DFT results

Calculations on In3PAs2 (Pmm2) (+1% (001) biaxial strain) with r²SCAN+D3(BJ) yield a theoretical direct band gap of 0.272 eV. In experiments on unstrained In3PAs2 (alloy, F-43m), the band gap is 0.7 eV (0 K, transmission edge and photoluminescence).

Calculations on InSe (I4/mcm) (on the lattice of InTe) with PBEsol yield a theoretical direct band gap of 0.185 eV. Measurements on unstrained InSe (hexagonal layered) find a smallest direct gap of 1.4 eV.

With HSE06+D3(BJ), we obtain for an ultrathin sheet of ordered Sn0.5Ge0.5O2 a theoretical direct band gap of 4.613 eV.

With HSE06@PBE, we obtain for cotunnite-type BaH2 a theoretical direct band gap of 4.380 eV.

With HSE06@PBE, we obtain for CaCl2 (Fm-3m) (+3.38% shear strain between [110] and [001]) a theoretical direct band gap of 6.417 eV. Experiment gives unstrained CaCl2 (Pnnm) a band gap of 10.5 eV (single crystal, XPS and quantum yield).

With GW (G₀W₀@PBE), we obtain for ordered Sn0.75Si0.25C (P-43m) a theoretical direct band gap of 2.269 eV.

With HSE06@PBE, we obtain for W2MoO9 (Cmmm) (+3% (100) biaxial strain) a theoretical direct band gap of 2.554 eV.

Calculations on ordered Ga0.8Al0.2Sb (I-4) with HSE06@PBE yield a theoretical direct band gap of 0.988 eV. As measured, Ga0.8Al0.2Sb (alloy, F-43m) has a band gap of 0.94 eV (300 K, cast ingot, p-type 8.6e17 to 2.8e18 cm-3, optical).

Calculations on rhombohedral BiAlO3 (R3c) (at 5 GPa) with HSE06 yield a theoretical direct band gap of 4.003 eV.

With r2SCAN, we obtain for HfZrO4 (P21/m) a theoretical direct band gap of 4.889 eV.

With GW (G₀W₀@PBE), we obtain for layered LiCoO2 (R-3m) a theoretical direct band gap of 1.953 eV.

With PBE, we obtain for SnGeSi2O8 (P3m1) a theoretical direct band gap of 2.439 eV.

With r2SCAN, we obtain for MgZnSSe (P3m1) a theoretical direct band gap of 2.329 eV.

With HSE06@PBE, we obtain for Bi3SbSTe5 (P1) a theoretical direct band gap of 0.605 eV.

Calculations on a sheet of SnP2S6 with HSE06 yield a theoretical direct band gap of 2.408 eV.

With PBE0@PBE, we obtain for CdHf3O4H6 (Fm-3m) (under an applied pressure of 12 GPa) a theoretical direct band gap of 4.308 eV.